DFT results

WPBr, sheet | WC | theoretical smallest direct gap 0.439 eV
HfZr3O8 [C2/m], -1.5% uniaxial strain along [010] | PBE0@PBE | theoretical smallest direct gap 6.384 eV
SnSSe, 2D sheet, -1.2% biaxial strain in its plane | DFT-HSE06 | theoretical smallest direct gap 2.216 eV
SnSi4C5 [Imm2], +1% biaxial strain in the (001) plane, other dimensions held | HSE06@PBE | theoretical smallest direct gap 1.844 eV
thortveitite (scandium disilicate) [C2/m, #12] | AM05 | theoretical smallest direct gap 4.498 eV
AlScYN₃ [I4mm, #107] | DFT-PBEsol | theoretical smallest direct gap 0.433 eV
anti-Ruddlesden-Popper Ca₄P₂O | DFT (LDA) | theoretical smallest direct gap 1.266 eV
HfTiO₄ (hafnium titanate) [I4̄m2, #119], +1.5% biaxial strain in the (110) plane | GW (G0W0 from PBE) | theoretical smallest direct gap 4.264 eV
Cd4TeSeS2 [Cm] | DFT-HSE06 | theoretical smallest direct gap 1.062 eV
Ti₂CaPbO₆ [R3m, #160], -3% biaxial strain in the (0001) plane | DFT-HSE06 | theoretical smallest direct gap 3.706 eV
Ti2S3Se, sheet, +1% uniaxial strain along a shortest lattice vector | revPBE | theoretical smallest direct gap 0.586 eV
Ti₂SrPbO₆ [P4/mmm, #123] | DFT-PBE | theoretical smallest direct gap 2.018 eV
beta-tin(IV) nitride | DFT-HSE06 | theoretical smallest direct gap 1.369 eV; vs experiment: Sn3N4 (γ, spinel, Fd-3m): band gap 1.55 eV
Ru₂GeSi [P2₁, #4], +3% uniaxial strain along [100] | mBJ (remark: doubtful: the gap is so narrow that the bands may be crossed or inverted) | theoretical smallest direct gap 0.304 eV; vs experiment: unstrained RuSi0.5Ge0.5 (alloy, P213): band gap 0.2 eV (electrical transport)
TiSiC₂ [P3m1, #156], -1% biaxial strain in the (0001) plane | DFT-PBE | theoretical smallest direct gap 1.048 eV
Hf₂GeTiO₈ [Pmm2, #25] | DFT-HSE06 | theoretical smallest direct gap 2.873 eV